Simulation summary

Task: estimate the DFT-LDA result for the neutral Cu interstitial in RbTiPBr$_2$ [P-6m2, #187] (35-atom cell, from the pure elements) (remark: doubtful: it includes the strain energy of another functional's geometry).
Answer: defect formation energy -0.4 eV

Task: estimate the DFT (PBEsol) result for the (11-20) surface of PbSbAsO6 [P312] (7.7 Å film).
Answer: mean nearest-neighbour distance 1.900 Å, film thickness (nucleus to nucleus) 7.561 Å and minimum interatomic distance 1.705 Å

Q: What does r2SCAN+D3(BJ) give for a two-dimensional (2D) nanosheet of Sb$_2$SeTe$_2$ [R3m, #160] (3 layers)?
A: The mean nearest-neighbour distance is 2.950 Å, the thickness d from the bottommost to the topmost atom is 27.41 Å and the avg. interlayer spacing is 10.09 Å.

Q: What does DFT (PBE) give for a neutral vacancy on the Sb sublattice in cubic potassium antimonide (32-atom cell, K-rich) (remark: doubtful: it includes the strain energy of another functional's geometry)?
A: The defect formation energy is 1.7 eV.

Q: What does DFT (PBEsol) give for Cs$_2$PbSnBr$_6$ [P4/mmm, #123]?
A: The atomic volume is 39 Å3/atom.

Task: estimate the DFT (PBE) result for a (0001)-oriented surface of W$_3$Mo [R-3m, #166] (5.5 Å film).
Answer: E$_{vac}$ − E$_F$ 4.1 eV

Q: What does rev-vdW-DF2 give for a sheet of Sn2BiSb3Te8 [Pm] (1 layer)?
A: The electron affinity χ is 4.5 eV.

Task: estimate the AM05 result for the (100) surface of NiZrP2 [P4/nmm] (5.4 Å film).
Answer: density of electronic states g(E) within roughly 0.2 eV on either side of the Fermi level 0.649 states/eV per atom

Task: estimate the DFT (PBE) result for Sn$_2$GeCSi$_8$ [Cm, #8].
Answer: density of electronic states g(E) within roughly 0.4 eV on either side of the Fermi level 0.097 states/eV per atom

Q: What does DFT (PBEsol) give for a neutral Si vacancy (site 2 of 5) in W2MoGeSi5 [I4mm] (36-atom cell)?
A: The average outward displacement of the defect's nearest neighbors is -0.034 Å and the largest displacement of a host atom is 0.146 Å.

Q: What does DFT (PBE) give for a (11-20)-oriented surface of AlBN$_2$ [P3m1, #156] (7.1 Å film) (remark: doubtful: it includes the strain energy of another functional's geometry)?
A: The γ$_{surf}$ is 1.0 J m⁻².

Q: What does r2SCAN meta-GGA give for Sb substituting for Si in FeSi-type RuSi [P213] (1 in 16) (remark: doubtful: it includes the strain energy of another functional's geometry)?
A: The substitution energy E$_{sub}$ is 2.3 eV.

Task: estimate the DFT-LDA result for substitutional Ga on the Si site in Cd$_2$GeSiO$_6$ [R3, #146] (1 in 4) (remark: doubtful: it includes the strain energy of another functional's geometry).
Answer: substitution energy E$_{sub}$ 4.6 eV

Q: What does GLLB-SC give for SnGeSSe [R3m] (remark: doubtful)?
A: The harmonic mean of the directional hole effective masses is 0.217 mₑ.

Q: What does r2SCAN meta-GGA give for a (1 0 0)-oriented surface of Ag$_2$CuSn [Pmn2$_1$, #31] (9.2 Å film) (remark: doubtful: it includes the strain energy of another functional's geometry)?
A: The γ$_{surf}$ is 0.7 J m⁻².

Q: What does WC give for a (111) slab of platinum (Pt) (about 14 Å thick, with Au for the outermost Pt)?
A: The density of electronic states g(E) within roughly 0.2 eV on either side of the Fermi level is 1.228 states/eV per atom.

Task: estimate the r2SCAN+D3(BJ) result for InAgK2Cl6 [Fm-3m, cubic] (remark: doubtful: it includes the strain energy of another functional's geometry).
Answer: heat of formation -1.6 eV per atom

Q: What does WC give for the (11-20) surface of wurtzite AlP [P63mc] (5.8 Å film)?
A: The E$_{vac}$ − E$_{VBM}$ is 5.8 eV.

Q: What does DFT (PBE) give for NaLiTa2O6 [R3]?
A: The harmonic mean of the directional hole effective masses is 2.785 mₑ, the modulus of rigidity (Hill average) is 75.31 GPa, the Hill-averaged Young's modulus is 184.1 GPa, the elastic modulus C$_{11}$ is 216.6 GPa, the elastic modulus C$_{12}$ is 43.21 GPa and the elastic modulus C$_{13}$ is 62.12 GPa.

Task: estimate the PET-OMat-S (machine-learned potential) result for the (11-20) surface of BaHfSbBi [R3m] (6.6 Å film).
Answer: γ$_{surf}$ 0.5 J m⁻²

Task: estimate the revPBE result for Mg$_2$Cd$_3$ZnO$_6$ [C2/m, #12].
Answer: heat of formation -1.5 eV per atom

Task: estimate the PET-OMat-S (machine-learned potential) result for the (11-20) surface of Sn2GeSi [R3m] (8.5 Å film, hydrogen-capped).
Answer: surface energy referenced to the bulk and molecular H$_2$ 0.077 J m⁻²

Q: What does DFT-LDA give for GaSe [P63/mmc]?
A: The theoretical E$_{gap}$ is 0.0 eV.
Measurements on GaSe (P-6m2) find a band gap of 1.99 eV (micro-photoluminescence peak at room temperature).

Q: What does DFT (PBE) give for the (110) surface of Ba2YNbO6 [Fm-3m] (9.0 Å film)?
A: The γ$_{surf}$ is 1.2 J m⁻².